Within r²SCAN+U, rhombohedral BiMnO3 (bismuth manganite) [R-3, No. 148] is found to have a maximum local magnetic moment of 4.07 μ_B, a magnetization of 0.75 T and a lowest energy among non-FM spin configurations, referenced to FM of 51 meV per magnetic atom. As measured, BiMnO3 (monoclinic distorted perovskite, C2/c) has a saturation moment per atom of 0.784 μB (magnetization). As measured, BiMnO3 (monoclinic perovskite, C2) has an ordered moment of 3.2 μB (for Mn, 20 K, neutron powder diffraction). Within PBE+U, tetragonal CsNiO2 [I-42d, No. 122] is found to have a magnetic moment of 0.00 μB per atom. Within DFT (PBE), UB [C2/m] is found to have a ΔE_f of -0.39 eV atom⁻¹. Within r²SCAN+U+rVV10, monoclinic ZnCo2MnO4 [Pm, No. 6] is found to have a ΔE_f of -1.50 eV atom⁻¹. Within r²SCAN+U+rVV10, K3Fe8F24 [Cmmm] is found to have a mean atomic volume of 14.4 A^3/atom. rhombohedral ScBr3 (scandium bromide) [R-3c, No. 167] was studied in DFT (r2SCAN), where its electronic contribution to the dielectric constant from r2SCAN equals 4.60. Within DFT (PBE), tetragonal TaWTe [P4/nmm, No. 129] is found to have a magnetic moment of 0.00 μB per atom. MgFeF5 [C2/c] was studied in r²SCAN+U, where its D_calc equals 3.39 g cm⁻³ and its energy above the lowest-energy combination of other phases equals 61 meV atom⁻¹. orthorhombic Sr2FeInO5 [Ima2, No. 46] was studied in r²SCAN+U, where its maximum local magnetic moment equals 3.89 μ_B, its magnetization equals 0.00 T and its lowest energy among non-FM spin configurations, referenced to FM equals -208 meV per magnetic atom. Within DFT (r2SCAN), CsAuF4 [Immm] is found to have a D_calc of 5.94 g cm⁻³, an energy above the lowest-energy combination of other phases of -101 meV atom⁻¹ and a crystal binding energy relative to isolated atoms of 3.24 eV atom⁻¹. cubic thallium hexafluorosilicate [Fm-3m, No. 225] was studied in hybrid DFT (HSE06), where its magnetic moment equals 0.00 μB per atom. tetragonal Fe2IrPt [P4/mmm, No. 123] was studied in DFT (PBE), where its ΔE_f equals -0.18 eV atom⁻¹. RbBeSbF6 [P21] was studied in hybrid DFT (HSE06), where its calculated direct gap E_g^dir equals 7.02 eV. cubic double perovskite Cs2NaBiF6 was studied in DFT (PBE), where its shear modulus G equals 15 GPa and its Young's modulus equals 38 GPa. Within r²SCAN+D3, Mg(HSO4)2·2H2O [P-1] is found to have a magnetic moment of 0.00 μB per atom. Within DFT (r2SCAN), tetragonal CsNaCdTe2 [I-4m2, No. 119] is found to have a magnetic moment of 0.00 μB per atom. MnF3 [Pm-3m] was studied in r²SCAN+U, where its magnetic moment equals 1.00 μB per atom. Within DFT (r2SCAN), monoclinic Ba4CuRuO8 [C2/m, No. 12] is found to have a ΔE_f of -2.19 eV atom⁻¹. Cu5Fe3S7 [R3] was studied in DFT (r2SCAN), where its magnetic moment equals 0.00 μB per atom. cubic Pr2Mn2O7 [Fd-3m, No. 227] was studied in r²SCAN+U (remark: 4f moments left out), where its maximum local magnetic moment equals 2.80 μ_B, its magnetization equals 0.52 T and its lowest energy among non-FM spin configurations, referenced to FM equals 9 meV per magnetic atom. BaSnWO6 [P6322] was studied in hybrid DFT (HSE06), where its calculated direct gap E_g^dir equals 3.99 eV. Within r²SCAN+U, monoclinic NaBeFeO3 [Cc, No. 9] is found to have a ΔE_f of -2.15 eV atom⁻¹. Within DFT (r2SCAN), tetragonal Sr3Fe2RuO8 [P4/mmm, No. 123] is found to have a mean atomic volume of 12.7 A^3/atom. Within DFT (r2SCAN), monoclinic Y3Ni2 [C2/m, No. 12] is found to have a shear modulus G of 24 GPa and a Young's modulus of 64 GPa.